1. SrGeS2 (space group Pm): r²SCAN (remark: doubtful: it includes the strain energy of another functional's geometry) ΔHf -1.4 eV atom⁻¹
2. MgCdGe2As4 (space group I-4): r²SCAN lowest Γ-point phonon frequency excluding acoustic modes (imaginary reported as negative) 59.11 cm^-1, mean phonon thermal conductivity κph at a temperature of 300 K 8.971 W/mK, lattice thermal conductivity perpendicular to the c axis at 300 K 9.081 W/mK, c-axis component of the lattice thermal conductivity tensor at 300 K 8.750 W/mK, lattice thermal conductivity (κxx + κyy + κzz)/3 at 300 K with one isotope per element 9.149 W/mK
3. Sc4PAsBiSb (space group P2/m): HSE D(E) averaged from about 0.2 eV below to about 0.2 eV above EF 0.120 states/eV per atom
4. zincblende gallium(III) nitride (space group F-43m), +2.4% (110) biaxial strain, out-of-plane dimension fixed: r²SCAN (remark: without LO-TO splitting) top zone-centre optical mode 517 cm^-1; vs experiment: unstrained GaN (F-43m): highest zone-centre phonon = 552 cm⁻¹
5. In4GeSb2Te (space group I-42m): r²SCAN+rVV10+SOC computed band gap 0.0 eV
6. Ta3Ni (space group Pm-3n): MACE-MPA-0 (machine-learned potential) Voigt–Reuss–Hill shear modulus 84.75 GPa, Hill Young's modulus EH 218.5 GPa, C11 327.3 GPa, C12 95.35 GPa, C44 68.57 GPa, Poisson's ratio from the Hill-averaged bulk and shear moduli 0.289
7. lithia (space group Fm-3m), [001]–[110] shear strain: +2.25%: r²SCAN static εr 7; vs experiment: unstrained Li2O (Fm-3m): static permittivity = 6 (at 7-15 GHz, before irradiation, microwave cavity perturbation)
8. VMoGe4 (space group C2/m): GGA-PBEsol (remark: without LO-TO splitting) top zone-centre optical mode 277 cm^-1
9. Ba2Ge (space group Fm-3m): r²SCAN incompressibility 21 GPa
10. Y2ScInN4 (space group P4/mmm), -1.5% equibiaxial strain in (001): PET-MAD-S 1.6 (machine-learned potential) (remark: without LO-TO splitting) top zone-centre optical mode 493 cm^-1
11. RuW2N3 (space group Cm): GGA-PBEsol vL (polycrystal) 6.135 km s⁻¹, polycrystalline shear wave velocity 3.249 km s⁻¹, Debye characteristic temperature from elastic data 493.9 K
12. As2SSe2 (space group C2/m): r²SCAN+D3(BJ) computed band gap 0.8 eV; vs experiment: As2SSe2 (amorphous): optical gap = 1.62 eV (298 K, photon energy where absorption coefficient is about 8 cm-1, optical transmission)